carbon dioxide in P4$_2$/mnm (at p = 6 GPa) was studied in HSE06+D3, where its volume equals 11.1 Å³/atom. Experimentally, CO2 (Pa-3) at ambient pressure has a volume of 14.82 Å³/atom (150 K, diffraction).
Within PET-OMAD-S (machine-learned potential), WAl in Pm$\bar{3}$m is found to have an energy relative to the P4/nmm structure of 442.7 meV/atom.
Within mBEEF, CdAlAsTe in R3m is found to have a calculated smallest direct gap of 0.872 eV.
Within optB88-vdW, Pd$_2$Ga$_3$ in P$\bar{3}$m1 (remark: doubtful: the pseudopotential, basis or grid may have caused an error) is found to have a lowest optical phonon at the zone centre (negative if imaginary) of 109.0 cm⁻¹.